Calculated properties

We ran SevenNet-0+D3(BJ) (machine-learned potential) on ZrTeHBr (R3m) (remark: without LO-TO splitting) and found that its maximum zone-center phonon frequency (no LO-TO splitting) is 1152 cm-1.

We ran r2SCAN+SOC on TaAlRu₃ (Cmcm, no. 63) (remark: doubtful: it includes the strain energy of another functional's geometry) and found that its E_f is -0.5 eV atom⁻¹.

We ran DFT-PBEsol on IrAg₂Co₃ (P2/m, no. 10) and found that its E_f is 0.4 eV atom⁻¹.

When LiVPtZn (F4̄3m, no. 216) is calculated with SCAN, the mean atomic volume is 13 Å³/atom.

When K₂Ba₂BiSb (P4̄m2, no. 115) (2 + 2 superlattice) is calculated with DFT-PBEsol (remark: doubtful), the static relative permittivity is 10.

We ran DFT-HSE06 on 10H-silicon carbide (P3m1, no. 156) and found that its calculated direct band gap is 4.155 eV. Experiment gives SiC (3C, F-43m) a smallest direct gap of 6.0 eV (298 K).

We ran DFT-HSE06 on orthorhombic barium indate (-1% biaxial strain in the (001) plane) and found that its calculated direct band gap is 2.259 eV. Experiment gives Ba2In2O5 (Ima2) an optical gap of 2.94 eV (at an unstated temperature, by diffuse reflectance spectroscopy, on a polycrystal).

When InAl₂N₃ (P3m1, no. 156) (+0.75% biaxial strain in the (10-10) plane) is calculated with PET-OMat-S (machine-learned potential), the mean atomic volume is 12 Å³/atom.